Simulation summary

We ran PET-OMAD-S (machine-learned potential) on orthorhombic HfZr2 (Cmcm) and found that its volume is 22.2 Å³ per atom. We ran r2SCAN+D3(BJ) on tetragonal ordered Hf0.8Ti0.2N (I4/m) and found that its volume is 11.1 Å³ per atom. When CsMgInAs2 (C2/m) is calculated with DFT-PBEsol, the volume is 31.7 Å³ per atom. We ran PET-MAD-S 1.6 (machine-learned potential) on orthorhombic Hf3SiN (Cmcm) and found that its volume is 15.8 Å³ per atom. We ran DFT (LDA) on tetragonal HfPt2Pb (P4/mmm) and found that its volume is 18.3 Å³ per atom. We ran SevenNet-l3i5 (machine-learned potential) on tetragonal Mg4VO5 (I4/m) (remark: not the ground state) and found that its volume is 9.9 Å³ per atom. We ran WC on orthorhombic BaPdS2 (Cmcm) and found that its volume is 25.1 Å³ per atom. When orthorhombic Cr4Cu2CN (Pmm2) is calculated with PET-OMat-S (machine-learned potential), the volume is 10.8 Å³ per atom. We ran hybrid DFT (HSE06) on cubic MgBeC (F-43m) and found that its volume is 9.8 Å³ per atom. We ran DFT (r2SCAN) on C11b molybdenum digermanide and found that its volume is 15.0 Å³ per atom. In the lab, MoGe2 (Pnma) shows a volume of 15.65 Å³/atom (diffraction). We ran DFT-PBEsol on orthorhombic TaTiCo6 (Pmm2) and found that its volume is 11.5 Å³ per atom. We ran r2SCAN+D3(BJ)-ATM on VGe2 (P6222) and found that its volume is 14.2 Å³ per atom. We ran DFT-PBEsol on tetragonal LaVNiP2 (I-4m2) and found that its volume is 16.6 Å³ per atom. We ran MACE-MPA-0 (machine-learned potential) on monoclinic ordered LaAs0.2P0.6Sb0.2 (Cm) and found that its volume is 29.5 Å³ per atom. When Ag4Cu5 (C2/m) is calculated with EAM (force field), the volume is 14.6 Å³ per atom. We ran DFT (r2SCAN) on trigonal Mg3La3Cu3As5P (P31m) and found that its volume is 22.0 Å³ per atom.